orthorhombic lanthanum cuprate
functional: r2SCAN
cell length a: 5.312 angstrom
lattice constant b: 13.12 angstrom
c: 5.472 angstrom
theoretical density: 7.059 g/cm3
avg. NN distance rNN: 2.149 angstrom
minimum first-shell coordination distance d_min of O: 1.911 angstrom
observed: a = 5.37, b = 13.15, c = 5.406 Å (diffraction, on the paper's own axes), density 7.03 g/cm³ (single crystal, annealed in N2)

orthorhombic PbHg3SeTe3 (Pmm2, #25)
functional: r2SCAN
remark: doubtful: two programs disagree under PBEsol
harmonic mean of the directional hole effective masses: 2.196 m_e

RuCo4Ag3 (Pmmm), on the lattice of RuCo4Ni3
functional: r2SCAN
magnetization M: 1.05 μ_B/atom

CN6O (Pnma), at 3 GPa
functional: r2SCANh
onset of the high-absorption region (α ≥ 10/μm): 4.588 eV
power reflection coefficient at 589 nm: 11.30 %
real refractive index (589 nm): 2.013
extinction coefficient at 589 nm: 0.000
real refractive index (193 nm): 1.672
extinction coefficient at 193 nm: 0.408